Q: What does PBE+D3(BJ) give for a neutral Cd vacancy (site 2 of 2) in Cd2ZnTe3 (P3m1) (24-atom cell)?
A: The net spin moment of the cell is 0.000 μB and the largest spin moment on one atom is 0.000 μB.

Q: What does HSE06@PBE give for a sheet of beta-GaS (P63/mmc) (1 layer)?
A: The computed band gap is 3.3 eV.
Experimentally, GaS (hexagonal layered, P63/mmc) has an optical gap of 3.02 eV (few layers, film, 2 layers, UV-visible absorption spectroscopy).

Q: What does r2SCAN give for Ge incorporated on the P sublattice (GeP) (site 3 of 3) in Ga2PAs (C2) (1 in 9) (remark: doubtful: it includes the strain energy of another functional's geometry)?
A: The substitution energy is 1.6 eV.

Q: What does r2SCAN give for MgCu3S2Se2 (P3m1)?
A: The density of states within about 0.4 eV of the Fermi level is 0.600 states/eV per atom.

Q: What does LAK give for alpha-germanium telluride?
A: The computed smallest direct gap is 0.709 eV.

Task: estimate the PBEsol result for wurtzite germanium carbide (P63mc).
Answer: mean electronic relative permittivity 7.956, long-wavelength refractive index (mean over directions) 2.821 and birefringence (extraordinary less ordinary index) 0.060

Task: estimate the PBE result for a (101) film of BaZn2As2 (about 8 Å thick (on the ordered crystal's own axes), with P for the outermost As).
Answer: electron affinity 3.7 eV

Task: estimate the r2SCAN+SOC result for the (0001) face of D019 SnMg3 (12.9 Å film) (remark: doubtful).
Answer: density of states within about 0.2 eV of the Fermi level 0.378 states/eV per atom